We ran GGA-PBEsol on Cd3 S1 Se4 Sn2 (R3m) (remark: doubtful: the gap is so narrow that the bands may be inverted) and found that its harmonic average of the effective mass of holes over crystal directions is 0.714 m₀.
When Pb4 Se5 Te1 Zn2 (P3m1) is calculated with WC (remark: doubtful: it includes the strain energy of another functional's geometry), the ΔHf is -0.35 eV per atom.
We ran rSCAN on rutile-type PdF2 (P4_2/mnm) (rutile-type starting structure) and found that its atomic volume is 13.4 Å3/atom. When it is measured, the volume is 13.87 Å³/atom (diffraction).
When Al1 As1 B3 N3 (P-6m2) is calculated with RPA@r2SCAN, the ΔHf is 1.94 eV per atom.